Computed values

compound, space group, system, experimental value, functional, calculated band-gap energy [eV]
GaAgSe2, P-4m2, in the AgAlSe2 lattice, unstrained GaAgSe2 (I-42d): band gap = 1.77 eV (optical transmission edge), B1WC, 0.87
Al2RuW, I4/mmm, -, -, HSE06, 0.00
V2MoS6, R-3, in the MoSn2S6 lattice, -, HSE06, 0.00
1T-VS2, P-3m1, -, -, r2SCAN+rVV10, 0.00
ZnCuAuTa, F-43m, -, -, rMS-RPBEl, 0.00
ordered BeSn0.5Si0.5As2, I-4, "under biaxial strain of +1.6% in the (110) plane, other dimensions fixed", -, GW (G0W0@r2SCAN), 1.32
Co2NiIn2, R3m, on the lattice of Co2NiAl2, -, optPBE-vdW, 0.00
Ta2BaAs2O11, R-3m, under biaxial strain of -2.4% in the (11-20) plane, -, AM05, 2.75
ordered Mg0.5Cd0.5O, R3m, at 2 GPa, -, HSE06, 2.19
Zn4Cd2MgO7, R3m, -, -, HSE03, 1.47
Pt4LaBa, F-43m, in the CaLaPt4 lattice, -, WC, 0.00
Cd4ZnS3Se2, Imm2, -, -, HSE06, 1.74
ε-InSe, P-6m2, +1.2% biaxial strain in the (0001) plane, "unstrained InSe (P-6m2): band gap = 1.31 eV (4 K, near-band-edge photoluminescence peak)", HSE06+D3(BJ), 0.92
ordered In0.25Al0.75P, P-43m, in the InAl3As4 lattice, -, DD-RSH-CAM, 2.40
TlYSSe, P-6m2, -, -, HSE06, 1.85
SnAgCuY2, Amm2, at 2 GPa, -, r2SCAN+SOC, 0.00
TiCaN2, I-42d, in the CaSnN2 lattice, -, HSE06, 3.40
Ac2SeSBr2, P-4m2, under biaxial strain of +1.5% in the (001) plane, -, HSE06, 3.88
Rb2IBrF2, Cmcm, -, -, HISS, 3.63
Mg2SrAsSb, P3m1, -, -, PBEsol, 0.93
Ni2AuCa2, Immm, in the Ca2RhNi2 lattice, -, r2SCAN+rVV10, 0.00
In3Al3P2Sb4, P3m1, -, -, HSE06, 0.15
Al3CuTa4, P3m1, -, -, PBEsol, 0.00
Ag2RhBa, R-3m, -, -, HSE06, 0.00